Simulation summary

| Formula | Space group | System | Method | Remark | Theoretical energy band gap [eV] | expt. |
|---|---|---|---|---|---|---|
| Ge₂SSe | P2₁/m | 2D sheet, thickness of 2 layers | GLLB-SC | - | 1.96 | bulk Ge2SSe (alloy, Pnma): band gap = 1.28 eV (optical absorption) |
| GeSiO₄(010) surface | Cmmm | slab thickness = 9.2 Å | PBEsol | - | 2.03 | - |
| FeNiTe₂(112̄0) surface | P3̄m1 | slab thickness = 7.8 Å | PBEsol | doubtful | 0.00 | - |
| Fe₂CoO₃ | - | (001)-oriented slab, thickness ≈ 13 Å, Sn substituted for the outermost Fe | PBEsol | - | 0.00 | - |
| GeSiN₂O(010) surface | Cc | slab thickness = 8.5 Å | PBE0@PBE | - | 4.53 | - |
| alpha-Sn | - | - | AM05 | - | 0.00 | band gap = 0.0 eV (α (gray tin), zero-gap) |
| rutile GeO₂(001) surface | - | slab thickness = 5.8 Å | HSE06@PBE | - | 4.23 | bulk GeO2 (rutile, P42/mnm): optical gap = 5.35 eV (direct-allowed transition) |
| SnGePBr | - | 2D sheet | HSEsol | - | 1.23 | - |